Calculated properties

* tetragonal Rb2CsScF6 [I4/m, No. 87], +1.2% biaxial strain in the (110) plane: DFT (LDA) strain-induced change in total energy 1.286 meV atom⁻¹, average in-plane stress (tensile positive) 0.940 GPa
* tetragonal TiO2 [P42/nmc, No. 137]: PBEsol+SOC (remark: without LO-TO splitting) ω_max(Γ) 668 cm⁻¹ [measured: TiO2 (P42/mnm): highest zone-centre phonon 828 cm⁻¹ (300 K, polarised Raman)]
* orthorhombic Cs4GaVAs4 [I222, No. 23]: DFT (LDA) magnetization M 0.01 Bohr magnetons per atom
* monoclinic WMoO4 [Cm, No. 8]: rev-vdW-DF2 (remark: doubtful) effective mass of electrons 0.64 m₀
* hexagonal Y2O3 [P-3m1, No. 164]: DFT-PBE calculated band gap E_g 4.14 eV [measured: Y2O3 (bixbyite, Ia-3): band gap 5.5 eV]
* hexagonal Sn2SSe3 [P-6m2, No. 187], on the lattice of W2SSe3: HSEsol calculated band gap E_g 0.00 eV
* trigonal Au5CuSn6 [P-3m1, No. 164], -0.8% biaxial strain in the (0001) plane: SevenNet-l3i5 (machine-learned potential) strain-induced change in total energy 0.660 meV atom⁻¹, average in-plane stress (tensile positive) -0.564 GPa
* rhombohedral Mg2SnSiO6 [R3, No. 146], +1.5% uniaxial strain along [0001]: DFT-PBEsol a-axis lattice constant 5.032 Å, lattice parameter c 13.83 Å, theoretical density 4.787 g/cm^3, average nearest-neighbor distance ⟨d_NN⟩ 1.886 Å, minimum distance from Sn to its nearest neighbors 2.025 Å, distance from Sn to its farthest first-shell neighbor 2.119 Å
* monoclinic HfTi3O8 [Cm, No. 8], +3.6% biaxial strain in the (001) plane, other dimensions held: DFT-PBEsol directionally averaged hole effective mass (harmonic mean) 1.518 m₀, average in-plane stress (tensile positive) 11.70 GPa
* monoclinic Y2Sc3N5 [C2/m, No. 12], +2% biaxial strain in the (100) plane: DFT-PBEsol strain-induced change in total energy 12.41 meV atom⁻¹, average in-plane stress (tensile positive) 7.873 GPa
* 2H-WSe2 [P63/mmc], +2% biaxial strain in the (0001) plane: GFN1-xTB (tight binding) strain-induced change in total energy 9.192 meV atom⁻¹, average in-plane stress (tensile positive) 3.765 GPa
* trigonal Hf3S4Se2 [P3m1, No. 156]: LDA (VWN) (remark: doubtful: it includes the strain energy of another functional's geometry) energy difference ΔE with respect to the P-3m1 arrangement having 17% dissimilar-atom pairs -3.799 meV atom⁻¹
* AlB2-type VB2 [P6/mmm], +0.8% uniaxial strain along [1-100]: DFT-PBEsol electronic density of states near the Fermi level (within about 0.2 eV) 0.392 states/eV per atom, average band velocity magnitude at E_F 5.047 10⁵ m/s, strain-induced change in total energy 1.003 meV atom⁻¹, uniaxial stress σ (positive in tension) 5.081 GPa
* rhombohedral Hf2IrAgSn2 [R3m, No. 160], -1.6% uniaxial strain along [1-100]: DFT-PBE (remark: doubtful) effective mass of electrons 0.45 m₀
* rhombohedral AlCo [R-3m, No. 166]: MS2 electronic density of states near the Fermi level (within about 0.2 eV) 0.612 states/eV per atom, average band velocity magnitude at E_F 4.639 10⁵ m/s, spin polarisation of the electronic states near the Fermi level -35.50 %, maximum site-projected spin moment 0.922 μB
* Al2PSb [R3m], -2% uniaxial strain along [0001]: WC directionally averaged hole effective mass (harmonic mean) 0.220 m₀
* orthorhombic Li2PbHfSe4 [Pmm2, No. 25], at 1 GPa: DFT-PBEsol volume 22.2 Å³/atom
* tetragonal Co2Cu [P4/mmm, No. 123]: DFT-PBE (remark: without LO-TO splitting) ω_max(Γ) 320 cm⁻¹
* Li4TiCr3O8 [C2/m]: PBE+U maximum site-projected spin moment 3.010 μB
* RuFe3Sn4 [R3]: PET-OMat-S (machine-learned potential) c44 36.42 GPa, VRH Poisson's ratio 0.293, v_L (polycrystal) 3.869 km s⁻¹, speed of sound (shear waves, polycrystal) 2.091 km s⁻¹, Debye characteristic temperature from elastic data 269.1 K
* ThMoB4 [Cmmm]: DFT-r2SCAN a-axis lattice constant 7.492 Å, b-axis length 9.624 Å, lattice parameter c 3.787 Å, theoretical density 9.031 g/cm^3, average nearest-neighbor distance ⟨d_NN⟩ 2.057 Å [measured: a = 7.481, b = 9.658, c = 3.771 Å (diffraction, on the paper's own axes), density 9.05 g/cm³ (X-ray density, X-ray diffraction)]
* monoclinic Hf3TiO8 [P2/m, No. 10]: PET-MAD-S 1.6 (machine-learned potential) volume 12.0 Å³/atom
* 1T-TiSe2 [P-3m1, No. 164], -3.6% biaxial strain in the (0001) plane, other dimensions held: DFT (LDA) electronic density of states near the Fermi level (within about 0.2 eV) 0.332 states/eV per atom, average band velocity magnitude at E_F 5.204 10⁵ m/s, strain-induced change in total energy 27.81 meV atom⁻¹, average in-plane stress (tensile positive) -6.676 GPa
* cubic Cs2AgGaF6 [Fm-3m, No. 225]: GW (G0W0 from PBE) calculated band gap E_g 5.64 eV